| Compound | Symmetry | Case | Functional | Remark | Highest zone-center phonon [cm⁻¹] | lab value |
|---|---|---|---|---|---|---|
| trigonal Hf₂NbC₃ | No. 164 | -0.8% [0001] uniaxial strain | MACE-MPA-0 (machine-learned potential) | without LO-TO splitting | 644 | - |
| tetragonal ordered KLiSe₀.₅Te₀.₅ | No. 99 | -1.2% [110] uniaxial strain | DFT-LDA | without LO-TO splitting | 365 | - |
| tetragonal YBiO₂I₂ | No. 99 | - | r2SCAN+D3(BJ) | without LO-TO splitting | 478 | - |
| hexagonal ordered Ta₀.₇₅Nb₀.₂₅N | No. 187 | - | PET-MAD-S 1.6 (machine-learned potential) | without LO-TO splitting | 730 | - |
| HfTiPd | P4/nmm | on the lattice of HfTiCu | HSE06 hybrid DFT | without LO-TO splitting | 322 | - |
| c-BN | - | +2% [001] uniaxial strain | DFT (PBEsol) | without LO-TO splitting | 1035 | unstrained BN (zinc blende (cubic), F-43m): highest zone-centre phonon = 1056 cm⁻¹ (Raman scattering) |
| tetragonal MgPt₂In | No. 123 | - | HSE06 hybrid DFT | without LO-TO splitting | 281 | - |
| Y2S3 | Fddd | - | r2SCAN meta-GGA | without LO-TO splitting | 330 | - |